First-principles data

orthorhombic HoAlO$_3$; r2SCAN+U; formation enthalpy: -3.8 eV atom⁻¹
Mg$_5$Rh$_6$Sb (space group Immm); r2SCAN; magnetic moment: 0.0 μB per atom
Bi$_2$MgTe$_4$ (space group R$\bar{3}$m); evGW0 from r2SCAN; minimum direct band gap (evGW0): 1.33 eV
A15 Ti3Ir (space group Pm-3n), (221) surface; PBEsol; work function φ: 3.7 eV
CaMg$_9$Al$_3$ (space group C2/m); r2SCAN; B$_0$: 46 GPa
Nb$_3$Ga$_2$ (space group P4/mbm); r2SCAN; cell volume per atom: 17 Å³/atom [measured: volume = 16.77 Å³/atom (diffraction)]
Au$_2$RhIn (space group P4/mmm); r2SCAN; B$_0$: 154 GPa
Sc$_2$Au$_2$Sn (3 1 0) (space group P4/mbm); r2SCAN; surface formation energy: 1.2 J/m2
NaScTe$_2$ (space group R$\bar{3}$m); r2SCAN; B$_0$: 35 GPa
BaSrTi2O6 (space group P4/mmm); r2SCAN+U; magnetic moment: 0.0 μB per atom
InZr2Te4 (space group P2/m); r2SCAN; formation enthalpy: -0.9 eV atom⁻¹
KLiSe (space group P4/nmm); diffusion Monte Carlo on cohesion (with LDA's fixed nodes, against r2SCAN+rVV10); DMC correction to the cohesive energy: -0.01 eV atom⁻¹
LiNiO$_2$ (space group C2/m); r2SCAN (remark: the magnetic order is undecided); largest site-resolved magnetic moment: 0.82 μB; saturation magnetisation μ_0M_s: 0.00 T; FM stabilisation energy against the most favourable competing order: -1 meV per magnetic atom
CaNi4As2 (space group P42/mnm); r2SCAN; cell volume per atom: 14 Å³/atom
LaIr3Ge2 (space group P6/mmm), (11-21) surface; r2SCAN; surface formation energy: 1.4 J/m2
BaSrMgSi2O7 (space group P21); HSE06; calculated bandgap energy: 6.3 eV
Co$_7$O$_2$(AsO$_6$)(AsO$_4$) (space group Imma); r2SCAN+U; mass density: 5.57 g cm⁻³; E$_{compound}$ − E$_{competing}$ phases: -34 meV atom⁻¹
Ag2CdSiSe4 (space group I-42m); r2SCAN+rVV10; B$_0$: 57 GPa
tetragonal CrB (space group I4$_1$/amd); r2SCAN; shear modulus: 243.1 GPa; E: 562 GPa
TlLaS$_2$ (space group R$\bar{3}$m); r2SCANh; reaction energy for loss of solid sulfur: 1.419 eV per S atom
Ni$_6$Ge$_2$B (space group P$\bar{6}$2m); r2SCAN; shear modulus: 76 GPa; E: 202 GPa
CrWO4 (space group Cmmm), (010) surface; r2SCAN; work function φ: 4.9 eV
Ti$_4$H$_5$ (space group P$\bar{4}$2m); r2SCAN (remark: the crystal is unstable); energy cost of H$_2$ loss: 1.41 eV per molecule
Zr$_5$Sn$_4$ (11$\bar{2}$0) (space group P6$_3$/mcm); r2SCAN; work function φ: 4.0 eV